* CoIn3 in P42/mnm: DFT-PBEsol lattice parameter along the a axis 6.759 Å, unit-cell edge length c 6.999 Å, crystallographic density D$_x$ 8.381 g/cm³, mean distance to the closest neighbouring atom 2.580 Å [experimental value: a = 6.834, c = 7.092 Å (diffraction)]
* MoSn$_3$Se$_8$ in P$\bar{3}$m1: rev-vdW-DF2 theoretical band gap E$_g$ 0.00 eV
* Pb2HfTiO6 in Amm2: DFT-PBEsol cell volume per atom 13.3 A^3/atom
* WMoN2 in Cc, -2% biaxial strain in the (001) plane: DFT-r2SCAN lattice parameter along the a axis 5.625 Å, lattice constant b 9.839 Å, unit-cell edge length c 5.740 Å, crystallographic density D$_x$ 12.87 g/cm³, mean distance to the closest neighbouring atom 2.147 Å, minimum first-shell distance around N 2.135 Å
* ordered In$_{0.5}$Ga$_{0.5}$N in P3m1: PET-OMAD-S (machine-learned potential) cell volume per atom 13.4 A^3/atom
* InAlNSb in R3m, in the unit cell of InGaNSb: revPBE+D3 (remark: doubtful) Fermi velocity averaged over the Fermi surface 4.416 10⁵ m/s
* MoP in P$\bar{6}$m2: DFT-PBE cell volume per atom 14.5 A^3/atom [experimental value: volume = 14.35 Å³/atom (diffraction)]
* Ti3C2Al in P63/mmc: PET-OMat-S (machine-learned potential) cell volume per atom 12.8 A^3/atom